Calculated properties

TaPt3 (Pm-3m) by PBE -> magnetization M 0.0 μB/atom
InZnNTe (No. 33) by r2SCAN -> V/N 21 Å^3/atom
Bi3Yb4 (No. 220), no spin by r2SCAN+rVV10 -> V/N 30 Å^3/atom
Rb5K3O4 (Pm) by r2SCAN -> crystallographic density D_x 3.85 g/cm^3, energy relative to competing phases 13 meV/atom, E_coh 2.56 eV atom⁻¹
orthorhombic Ca5Sb3, no spin by r2SCAN+rVV10 -> calculated band gap 0.0 eV
CoLaH6 (No. 166) by r2SCAN -> V/N 8 Å^3/atom
Be3H4ClF (P1) by DD-r2SCANH -> calculated band gap 9.2 eV
Rh2O3(II)-type Fe2O3 (Pbcn) by r2SCAN+U -> shear modulus 95.8 GPa, modulus of elasticity in tension 250 GPa; vs measured: Fe2O3 (R-3c): shear modulus 91 GPa, Young's modulus 228 GPa (298 K)
BaRaBr4 (No. 11) by HSE06 -> calculated band gap 5.5 eV
PdMnTe4 (No. 12) by r2SCAN+rVV10 -> V/N 25 Å^3/atom
NbTh2Ba2CsO9 (No. 164) by HSE06 -> formation energy -3.1 eV atom⁻¹
BSF (No. 38) by rev-vdW-DF2 -> formation energy -1.5 eV atom⁻¹
Mg3Mn2V2O8 (C2/m) by r2SCAN+rVV10 -> formation energy -2.6 eV atom⁻¹
K3Ni2O4 (Cmcm) by r2SCAN+rVV10 -> V/N 16 Å^3/atom; vs measured: volume 16.02 Å³/atom (diffraction)
BiPd3KS2 (No. 166) by r2SCAN -> crystallographic density D_x 6.73 g/cm^3, energy relative to competing phases 140 meV/atom, E_coh 3.55 eV atom⁻¹, DOS(E_F) 0.19 per eV per atom
SnIBr (No. 62) by r2SCAN+rVV10 -> crystallographic density D_x 4.84 g/cm^3, energy relative to competing phases 36 meV/atom, E_coh 2.79 eV atom⁻¹
perovskite ZrBaS3 by r2SCAN -> V/N 25 Å^3/atom
Co13Zr3Sc2 (No. 156) by LDA -> V/N 12 Å^3/atom
Li3Mg3Cu (R3m) by r2SCAN -> calculated band gap 0.0 eV
NiBeSi (F-43m) by PBE -> formation energy -0.3 eV atom⁻¹
RbCrCl3 (C2/m) by r2SCAN -> crystallographic density D_x 3.03 g/cm^3, energy relative to competing phases 10 meV/atom, E_coh 3.41 eV atom⁻¹
Nb3Ba2CsO10 (No. 123) by HSE06 -> calculated min. direct gap 3.29 eV, crystallographic density D_x 5.65 g/cm^3, energy relative to competing phases -9 meV/atom
ZrCuGe (Pnma) by PBE -> V/N 16 Å^3/atom
Rb3P2Br9 (No. 164) by r2SCAN+rVV10 -> V/N 31 Å^3/atom